{"compound": "MgRh₂", "space_group": "No. 227", "method": "HSEsol", "volume [Å³ per atom]": 15.3}
{"compound": "Hf2InB2", "space_group": "Cmmm", "system": "on the lattice of Ti2InB2", "method": "r2SCAN-L", "density of states within about 0.2 eV of the Fermi level [states/eV per atom]": 0.277}
{"compound": "antiperovskite InNTi₃", "method": "GGA-PBEsol", "volume [Å³ per atom]": 14.3}
{"compound": "CrB-type CaSi", "space_group": "No. 63", "system": "under uniaxial strain of -2% in the [100] direction", "method": "DFT-LDA", "volume [Å³ per atom]": 22.0, "experiment": "unstrained CaSi (Cmcm): volume = 24.22 Å³/atom (diffraction)"}
{"compound": "Al₂C₄Mo₅Ti", "space_group": "No. 156", "method": "PET-OMAD-S (machine-learned potential)", "shear modulus (Hill average) [GPa]": 107.3, "Young's modulus (Hill average) [GPa]": 272.9, "elastic constant C11 [GPa]": 314.1, "elastic constant C12 [GPa]": 124.1, "elastic constant C13 [GPa]": 148.8, "elastic constant C33 [GPa]": 325.8}
{"compound": "Cl₆KNaTe", "space_group": "No. 149", "method": "PET-OMAD-S (machine-learned potential)", "elastic constant C44 [GPa]": 4.24, "highest zone-centre vibration of the computed cell [cm⁻¹]": 272.2, "Poisson's ratio (Hill average)": 0.364, "longitudinal speed of sound in a polycrystal [km/s]": 2.421, "transverse speed of sound in a polycrystal [km/s]": 1.120, "elastic Debye temperature [K]": 119.5}
{"compound": "AlAsS₃Se", "space_group": "No. 1", "method": "DFT-LDA", "theoretical smallest direct gap [eV]": 1.363}
{"compound": "InNZr₃", "space_group": "No. 221", "method": "HISS", "lowest optical phonon at the zone centre (negative if imaginary) [cm⁻¹]": -72.64}
{"compound": "CrF₅Li₂O", "space_group": "No. 8", "method": "GGA-PBEsol", "largest spin moment on one atom [μB]": 0.845}
{"compound": "CdAgPt2In2", "space_group": "P-4m2", "method": "PET-OMAD-S (machine-learned potential)", "formation energy [eV per atom]": -0.23}
{"compound": "HgMg₄S₂Te₃", "space_group": "No. 160", "method": "MACE-MPA-0 (machine-learned potential)", "volume [Å³ per atom]": 30.5}
{"compound": "BaLa₂O₄", "space_group": "No. 63", "method": "HSE", "theoretical smallest direct gap [eV]": 4.107}
{"compound": "AgCoCuTi", "space_group": "No. 216", "method": "r²SCAN", "density [g/cm³]": 8.265, "mean distance to the nearest neighbour [Å]": 2.628, "lattice constant a [Å]": 6.069, "mean distance from the Ag site to its 8 nearest neighbours [Å]": 2.628}
{"compound": "AgBr₄In", "space_group": "No. 82", "system": "external pressure of 3 GPa", "method": "HISS+SOC", "theoretical band gap [eV]": 3.64}
{"compound": "BeCd₃Se₄", "space_group": "No. 215", "method": "PET-OMAD-S+D3(BJ) (machine-learned potential)", "formation energy [eV per atom]": -0.52}
{"compound": "ScCo4Zn", "space_group": "F-43m", "system": "+4.5% uniaxial strain along [111], other dimensions held", "method": "r²SCAN", "density of states within about 0.2 eV of the Fermi level [states/eV per atom]": 0.912, "spin polarisation near the Fermi level [%]": -47.95, "largest spin moment on one atom [μB]": 1.806, "energy relative to the unstrained cell [meV/atom]": 16.03, "uniaxial stress, positive in tension [GPa]": 8.578}